DFT results

We ran GGA-PBE on MoLiP2O8 [P3, no. 143] and found that its magnetic moment per atom is 0.08 Bohr magnetons per atom.

We ran GGA-PBE on the Mn-Ag-Sn compound MnAg2Sn [Fm-3m, no. 225] (lattice fixed to that of MnRh2Sn) and found that its magnetic moment per atom is 0.97 Bohr magnetons per atom.

When iron rhodium nitride (Fe3RhN) [Pm-3m, no. 221] (biaxial ε∥ = +0.8%, (111) plane) is calculated with r²SCAN, the magnetic moment per atom is 1.93 Bohr magnetons per atom. In experiments on unstrained Fe3RhN (Pm-3m), the saturation moment per atom is 1.66 μB (powder, saturation magnetisation).

When the Fe-Pt-Ni compound FePtNi6 [Cmcm, no. 63] is calculated with GGA-PBEsol, the magnetic moment per atom is 0.86 Bohr magnetons per atom.

When VWNbO6 [Cm] is calculated with r²SCAN, the magnetic moment per atom is 0.27 Bohr magnetons per atom.

We ran GGA-PBE on Fe2AsBr [P-6m2, no. 187] and found that its magnetic moment per atom is 0.92 Bohr magnetons per atom.

We ran LDA on the Co-Pd compound Co2Pd [I4/mmm, no. 139] and found that its magnetic moment per atom is 1.26 Bohr magnetons per atom.

When silver manganese nickel oxide (Ag2MnNiO4) [C2/c, no. 15] is calculated with r²SCAN, the magnetic moment per atom is 0.31 Bohr magnetons per atom.

When calcium manganese oxide (Ca5Mn4O12) [P-62m, no. 189] is calculated with PBE+U, the magnetic moment per atom is 0.67 Bohr magnetons per atom.

We ran PBE+U on sodium gadolinium zinc antimonide (Na3Gd3ZnSb4) [Cmc21, no. 36] and found that its magnetic moment per atom is 0.67 Bohr magnetons per atom.

When CrNbN2 [R-3m] (at 10 GPa) is calculated with r²SCAN (remark: doubtful: it relaxed to a cell whose proportions differ from the given one's by over 8%), the magnetic moment per atom is 0.59 Bohr magnetons per atom.

We ran PBE+D3(BJ) on WMo2ReSe8 [P-6m2] (+1% biaxial strain in the (0001) plane) and found that its magnetic moment per atom is 0.04 Bohr magnetons per atom.